According to PET-OMAD-S (machine-learned potential), In3Ga2AlSb6 (Cm) has a GH of 21.47 GPa and a VRH-averaged elastic modulus E of 55.55 GPa.

According to GFN1-xTB (tight binding), 21R-SiC (R3m) has an effective mass of electrons of 0.59 m_e. Measurements on SiC (alpha, wurtzite, P63mc) find an electron mass of 0.6 m_e (300 K).

According to GGA-PBE, CrVP2 (P-3m1) (remark: doubtful: it includes the strain energy of another functional's geometry) has an E_form of -0.68 eV/atom.

At the GGA-PBE level, Ge₅As₃ (P4/mmm) (P4/mmm order with 42% unlike pairs) (remark: doubtful) shows a density of states N(E) averaged over approximately EF ± 0.2 eV of 0.537 states/eV per atom and a total energy with respect to the Pm3̄m-ordered phase of 32.22 meV per atom.

According to LDA, zinc-blende GaAs (F-43m) (-1% biaxial strain in the (001) plane) (remark: without LO-TO splitting) has a highest-frequency Γ mode without LO–TO splitting of 276 1/cm. Measurements on unstrained GaAs (F-43m) find a highest zone-centre phonon of 268.2 cm⁻¹ (far-infrared ellipsometry).

At the GLLB-SC level, LiAsO₃ (R3̄c) (+1.5% biaxial strain in the (0001) plane) (remark: doubtful) shows a direction-averaged hole mass mh (harmonic mean) of 2.096 m_e.

According to PW91, C15 ScIr₂ has a density of states N(E) averaged over approximately EF ± 0.2 eV of 0.658 states/eV per atom.

According to SevenNet-0 (machine-learned potential), InScAl2N4 (P-42m) has a bulk elastic modulus of 167 GPa.